Simulation summary

[DFT (PBEsol)] Pd3Nb2Se8 (No. 55), -2% biaxial strain in the (001) plane: energy relative to the unstrained cell = 3.089 meV/atom, mean in-plane stress, positive in tension = -1.131 GPa
[DFT (r2SCAN)] body-centered cubic Ta: volume = 18.1 Å³/atom; vs observed: volume = 18.01 Å³/atom (diffraction)
[PBE+U] Ba3VRu2O9 (P63/mmc): net moment = 0.00 μB/atom
[DFT (r2SCAN)] RbNaSe (No. 216) (remark: without LO-TO splitting): top optical phonon = 126 cm-1
[optB88-vdW] Ga2Se2Te (No. 160): volume = 24.8 Å³/atom; vs observed: Ga2Se2Te (I41md): volume = 28.26 Å³/atom (diffraction)
[DFT (PBE)] C15 LaNi2 (No. 227) (remark: without LO-TO splitting): top optical phonon = 209 cm-1
[DFT (PBE)] ScHfCo2 (No. 225): lattice constant a = 6.289 Å, density = 9.114 g/cm³, mean distance to the nearest neighbour = 2.723 Å
[SevenNet-0 (machine-learned potential)] PtPdCo2 (No. 12): lowest optical phonon at the zone centre (negative if imaginary) = 93.78 cm⁻¹
[DFT (PBE)] Sc3InAlN5 (No. 8), +2.4% biaxial strain in the (100) plane: volume = 11.7 Å³/atom
[PET-MAD-S 1.6 (machine-learned potential)] Ba2CaAs2 (Cmc21), +1.2% biaxial strain in the (001) plane: volume = 36.5 Å³/atom
[PET-MAD-S 1.6+D3(BJ) (machine-learned potential)] Al4P3As (Pm): volume = 20.8 Å³/atom
[DFT (PBEsol)] YSc2AlN4 (No. 119), +1.5% biaxial strain in the (001) plane: energy relative to the unstrained cell = 5.973 meV/atom, mean in-plane stress, positive in tension = 5.534 GPa
[PET-OMAD-S (machine-learned potential)] NbW (No. 11): energy of formation = -0.02 eV/atom
[DFT (PBEsol)] TaV2MoCN3 (No. 156) (remark: doubtful: it includes the strain energy of another functional's geometry): energy of formation = -0.86 eV/atom
[SCAN] Ag2SeBr6 (No. 225): hole mass (harmonic mean over directions) = 1.064 m_e
[DFT (r2SCAN)] Zr5Al2C3 (No. 166): density of states within about 0.2 eV of the Fermi level = 0.248 states/eV per atom